First-principles data

crystal & symmetry & system & theory & remark & result & experiment \\
\hline
In3 La5 & I4/mcm & - & BLYP & - & computed bandgap energy 0.0 eV & - \\
ZnSiSb2 & I-42d & (110) surface, 6.4 Å film & LDA & doubtful & WF 5.0 eV & - \\
Ca2MgRh2 & C2/m & - & HSE06 & - & cell volume per atom 21 Å³/atom & - \\
Fe2 Lu1 Si2(100) & I4/mmm & 5.8 Å thick film & r2SCAN & - & magnetic moment per atom 0.9 μB per atom & - \\
La3InSn3 & P-1 & neutral La vacancy (7-fold site), 28-atom cell & r2SCAN & - & average outward breathing displacement of the defect's nearest neighbours -0.024 angstrom; maximum atomic displacement in the host lattice 0.170 angstrom & - \\
F6 Pd1 Rb1 & R-3m & - & PBEsol+DMFT & - & long-time d-shell moment in the paramagnet (maximum over sites) 0.745 μ_B; largest instantaneous d-shell moment m$_{inst}$ 1.389 μ_B & - \\
Co1 Ni4 Pt4 & I4/mmm & - & PBEsol & - & density of states within about 0.4 eV of the Fermi energy 1.387 states/eV per atom; spin polarization around the Fermi energy -49.98 %; largest local spin magnetic moment μ$_{spin}$ 1.837 μ_B & - \\
Ca1 Ir1 Ni1 & C2/m & Ir$_{Ni}$[0], vs. pure elements, 36 atoms/cell & PET-OMat-S (machine-learned potential) & - & energy of formation -0.3 eV & - \\
orthorhombic Cr$_2$B & - & - & PET-OMat-S (machine-learned potential) & - & formation energy -0.4 eV/atom & - \\
Al1 In1 Po2 & I4/mcm & - & PET-MAD-S 1.6 (machine-learned potential) & - & formation energy -0.3 eV/atom & - \\
gamma-InSe & R3m & two-dimensional (2D) nanosheet, 2 monolayers & r²SCAN+D3(BJ) & - & electron affinity 4.4 eV & InSe (layered, R3m): electron affinity = 4.45 eV (few layers) \\
Mg4 Pd1 Zn2(0001) & R-3m & 21.6 Å thick film & HSE06 & doubtful: it includes the strain energy of another functional's geometry & surface energy γ 0.7 J/m² & - \\